First-principles data

Task: estimate the B3LYP result for L21 MnRu₂Ge.
Answer: spin magnetic moment of Mn 3.71 μB
In the lab, it shows an ordered moment of 3.8 μB (for Mn, neutron diffraction).